[DFT (r2SCAN)] Ni₂Mn in Fd3̄m (remark: not the ground state): magnetic moment = 1.74 μB/atom
[r2SCAN+rVV10] Zr6Cr3NiIr2 in Cmmm: magnetic moment = 0.29 μB/atom
[DFT-LDA] NiIrMnV in Pmmm (remark: doubtful): magnetic moment = 0.37 μB/atom
[DFT (r2SCAN)] Pt₅Mn in Cmmm: magnetic moment = 0.87 μB/atom
[DFT (r2SCAN)] Ag2MnPbTe4 in I-42m, on the lattice of Ag2HgPbTe4: magnetic moment = 0.52 μB/atom
[DFT (r2SCAN)] GaCo₂Cr in I4/mmm: magnetic moment = 0.78 μB/atom [experiment: GaCo2Cr (Fm-3m): saturation moment per atom = 0.752 μB (spontaneous moment from magnetization)]
[HISS] inverse Heusler CoFe₂Si, under biaxial strain of -0.75% in the (001) plane (remark: doubtful: the cells may be in different spin or electronic states, so their differences needn't come from the stated change): magnetic moment = 1.75 μB/atom [experiment: unstrained CoFe2Si (F-43m): saturation moment per atom = 1.22 μB (polycrystal, 5 K, SQUID magnetometry at 5 T)]
[PBEsol+SOC] SnCoCe₃ in Pm3̄m: magnetic moment = 0.30 μB/atom
[hybrid DFT (HSE06)] ScFe₂CrN in P4/mmm: magnetic moment = 0.60 μB/atom
[DFT (PBEsol)] Mn3Ni2 in P4/mmm (remark: doubtful): magnetic moment = 1.84 μB/atom
[hybrid DFT (HSE06)] Ca2DyO3 in P-3m1: magnetic moment = 0.70 μB/atom
[PBEsol+SOC] KVI3 in P63/mmc (remark: not the ground state): magnetic moment = 0.60 μB/atom